When Al2NAs (R3m) is calculated with LDA, the density of states N(E) averaged over approximately E$_{F}$ ± 0.2 eV is 0.183 states/eV per atom and the Fermi-surface average of v$_{F}$ is 4.960 10⁵ m/s. We ran PBEsol on iron tetraboride (FeB$_{4}$) (Pnnm, orthorhombic) and found that its cell parameter a is 4.479 angstrom, its lattice constant b is 5.274 angstrom, its unit-cell parameter c is 2.992 angstrom, its ρ is 4.655 g/cc, its nearest-neighbor distance averaged over all atoms is 1.760 angstrom and its minimum first-shell distance around Fe is 1.994 angstrom. When it is measured, a = 4.579, b = 5.298, c = 2.999 Å (orthorhombic Pnnm, single crystal X-ray diffraction, on the paper's own axes).